Calculated properties

At the r²SCAN level, Ba₃Sc₂HfO₉ (No. 164) shows a unit-cell edge length a of 5.909 angstrom, a c of 7.252 angstrom, a ρ_calc of 6.242 g/cm³ and a mean nearest-neighbor separation of 2.250 angstrom.
According to r²SCAN, Ag3CuBr8 (R-3m) (at 4 GPa) has a unit-cell edge length a of 9.185 angstrom, a c of 11.66 angstrom, a ρ_calc of 6.003 g/cm³, a mean nearest-neighbor separation of 2.542 angstrom, a minimum distance from Br to its nearest neighbors of 2.470 angstrom and a longest center-to-vertex distance in the Br coordination polyhedron of 2.665 angstrom.
At the HSE level, NaLiZnO₂ (No. 156) (-2.4% uniaxial strain along [0001]) shows a unit-cell edge length a of 3.301 angstrom, a c of 5.681 angstrom, a ρ_calc of 3.943 g/cm³, a mean nearest-neighbor separation of 2.044 angstrom, a minimum distance from O to its nearest neighbors of 1.928 angstrom and a longest center-to-vertex distance in the O coordination polyhedron of 2.014 angstrom.
At the r²SCAN level, IrCo2Cu2Al5 (C2/m) shows a unit-cell edge length a of 11.96 angstrom, a unit cell dimension b of 3.975 angstrom, a c of 6.652 angstrom, a ρ_calc of 7.085 g/cm³, a mean nearest-neighbor separation of 2.434 angstrom and a β (conventional cell) of 122.0 degrees.
According to r²SCAN, Cd₅Hg₃Se₆Te₂ (No. 160) (+1.5% uniaxial strain along [1-100]) has a unit-cell edge length a of 4.470 angstrom, a c of 86.29 angstrom, a ρ_calc of 6.388 g/cm³, a mean nearest-neighbor separation of 2.691 angstrom, a longest center-to-vertex distance in the Te coordination polyhedron of 2.840 angstrom and a mean transverse strain ε_trans of -0.542 %.
At the GGA-PBEsol level, CrCo₄Ga₃ (No. 123) shows a unit-cell edge length a of 2.841 angstrom, a c of 11.29 angstrom, a ρ_calc of 9.059 g/cm³, a mean nearest-neighbor separation of 2.446 angstrom, a minimum distance from Cr to its nearest neighbors of 2.419 angstrom and a longest center-to-vertex distance in the Cr coordination polyhedron of 2.419 angstrom.
According to r²SCAN, stannite Cu₂ZnGeSe₄ (at 2 GPa) has a unit-cell edge length a of 5.529 angstrom, a c of 11.09 angstrom, a ρ_calc of 5.690 g/cm³, a mean nearest-neighbor separation of 2.384 angstrom, a minimum distance from Cu to its nearest neighbors of 2.370 angstrom and a longest center-to-vertex distance in the Cu coordination polyhedron of 2.370 angstrom. Experiment gives Cu2ZnGeSe4 (I-42m) at ambient pressure a = 5.606 Å (reported as stannite, Cu/Zn disorder likely, X-ray diffraction). Experiment gives Cu2ZnGeSe4 (stannite, I-42m) at ambient pressure a density of 5.549 g/cm³ (300 K, X-ray).
At the r²SCAN+D3(BJ) level, NbWMoS₆ (No. 156) (+3% uniaxial strain along [11-20]) shows a unit-cell edge length a of 3.227 angstrom, a c of 18.16 angstrom, a ρ_calc of 5.625 g/cm³, a mean nearest-neighbor separation of 2.416 angstrom, a minimum distance from S to its nearest neighbors of 2.401 angstrom and a longest center-to-vertex distance in the S coordination polyhedron of 2.461 angstrom.
According to r²SCAN, Ru₃CoCu₆Al₂ (No. 8) has a unit-cell edge length a of 13.43 angstrom, a unit cell dimension b of 4.034 angstrom, a c of 6.164 angstrom, a ρ_calc of 8.890 g/cm³, a mean nearest-neighbor separation of 2.478 angstrom and a β (conventional cell) of 116.9 degrees.
At the HSE level, Cd2Zn4STe2Se3 (Cm) (-3% biaxial strain in the (001) plane) shows a unit-cell edge length a of 21.19 angstrom, a unit cell dimension b of 4.086 angstrom, a c of 7.397 angstrom, a ρ_calc of 5.521 g/cm³, a mean nearest-neighbor separation of 2.467 angstrom and a minimum distance from S to its nearest neighbors of 2.314 angstrom.
At the r²SCAN level, In8NAs7 (R3) shows a unit-cell edge length a of 10.31 angstrom, a c of 12.68 angstrom, a ρ_calc of 6.221 g/cm³, a mean nearest-neighbor separation of 2.494 angstrom, a minimum distance from As to its nearest neighbors of 2.598 angstrom and a longest center-to-vertex distance in the As coordination polyhedron of 2.785 angstrom.
According to HSE06+D3, thiourea (CH₄N₂S) (No. 62) has a unit-cell edge length a of 7.447 angstrom, a unit cell dimension b of 8.529 angstrom, a c of 5.488 angstrom, a ρ_calc of 1.450 g/cm³, a mean nearest-neighbor separation of 1.139 angstrom and a minimum distance from C to its nearest neighbors of 1.328 angstrom. In the lab, CH4N2S (Pnma) shows a = 7.657, b = 8.588, c = 5.485 Å (diffraction, on the paper's own axes).
At the r²SCAN level, Hf4MgC2As (P-6m2) (-0.8% uniaxial strain along [0001]) shows a unit-cell edge length a of 3.350 angstrom, a c of 13.95 angstrom, a ρ_calc of 10.26 g/cm³, a mean nearest-neighbor separation of 2.461 angstrom, a minimum distance from Mg to its nearest neighbors of 3.257 angstrom and a longest center-to-vertex distance in the Mg coordination polyhedron of 3.350 angstrom.
According to GGA-PBEsol, In₇P₃AsSb₃ (No. 44) has a unit-cell edge length a of 3.977 angstrom, a unit cell dimension b of 5.704 angstrom, a c of 29.23 angstrom, a ρ_calc of 6.694 g/cm³ and a mean nearest-neighbor separation of 2.773 angstrom.
According to r²SCAN+rVV10, ReCl₆ (No. 162) (+2% biaxial strain in the (0001) plane) has a unit-cell edge length a of 6.039 angstrom, a c of 5.411 angstrom, a ρ_calc of 3.876 g/cm³, a mean nearest-neighbor separation of 2.286 angstrom, a minimum distance from Re to its nearest neighbors of 2.286 angstrom and a longest center-to-vertex distance in the Re coordination polyhedron of 2.286 angstrom.
At the r²SCAN level, CsRbMgCrH₆ (No. 156) (no spin) shows a unit-cell edge length a of 6.238 angstrom, a c of 4.992 angstrom, a ρ_calc of 2.968 g/cm³ and a mean nearest-neighbor separation of 2.041 angstrom.
At the r²SCAN level, UBi2O6 (P-3m1) (+1.5% biaxial strain in the (0001) plane) shows a unit-cell edge length a of 3.959 angstrom, a c of 9.342 angstrom, a ρ_calc of 9.845 g/cm³, a mean nearest-neighbor separation of 2.198 angstrom, a minimum distance from U to its nearest neighbors of 1.974 angstrom and a longest center-to-vertex distance in the U coordination polyhedron of 1.974 angstrom.
According to r²SCAN, Rb₂ZnS₂ (No. 72) has a unit-cell edge length a of 6.956 angstrom, a unit cell dimension b of 13.22 angstrom, a c of 6.281 angstrom, a ρ_calc of 3.455 g/cm³ and a mean nearest-neighbor separation of 2.782 angstrom.
According to r²SCAN, ε-Ag₃Sn (-2% biaxial strain in the (100) plane) has a unit-cell edge length a of 4.936 angstrom, a unit cell dimension b of 5.923 angstrom, a c of 5.068 angstrom, a ρ_calc of 9.914 g/cm³, a mean nearest-neighbor separation of 2.901 angstrom and a minimum distance from Sn to its nearest neighbors of 2.911 angstrom. When Ag3Sn (Pmmn) is measured, a = 4.78, b = 5.968, c = 5.184 Å (diffraction, on the paper's own axes). When unstrained Ag3Sn (Cu3Ti type (oP8), Pmmn) is measured, the density is 9.93 g/cm³.
According to GGA-PBEsol, V15Co (Cmmm) has a unit-cell edge length a of 5.874 angstrom, a unit cell dimension b of 8.350 angstrom, a c of 8.274 angstrom, a ρ_calc of 6.736 g/cm³ and a mean nearest-neighbor separation of 2.526 angstrom.
According to HSE, Ba₂LaNbO₆ (No. 12) has a unit-cell edge length a of 10.49 angstrom, a unit cell dimension b of 6.075 angstrom, a c of 6.142 angstrom, a ρ_calc of 6.247 g/cm³, a mean nearest-neighbor separation of 2.172 angstrom and a β (conventional cell) of 125.1 degrees.
According to r²SCAN, PbGe₃O₈ (No. 12) has a unit-cell edge length a of 8.994 angstrom, a unit cell dimension b of 6.047 angstrom, a c of 4.592 angstrom, a ρ_calc of 7.357 g/cm³, a mean nearest-neighbor separation of 1.913 angstrom and a β (conventional cell) of 91.31 degrees.
According to r²SCAN+D3(BJ), C₁₀H₁₄O₄Pt (No. 2) (at 4 GPa) has a unit-cell edge length a of 5.282 angstrom, a unit cell dimension b of 6.658 angstrom, a c of 7.573 angstrom, a ρ_calc of 2.926 g/cm³, a mean nearest-neighbor separation of 1.169 angstrom and a minimum distance from Pt to its nearest neighbors of 1.976 angstrom. In the lab, C10H14O4Pt (P-1) shows a = 5.724, b = 7.075, c = 7.942 Å (single crystal, 200 K, single-crystal X-ray diffraction, on the paper's own axes).
According to r²SCAN, HgGaSe2 (I4/mcm) (at 4 GPa) has a unit-cell edge length a of 7.659 angstrom, a c of 6.113 angstrom, a ρ_calc of 7.932 g/cm³, a mean nearest-neighbor separation of 2.572 angstrom, a longest center-to-vertex distance in the Hg coordination polyhedron of 3.222 angstrom and a relative change in volume ΔV/V0 of -9.475 %.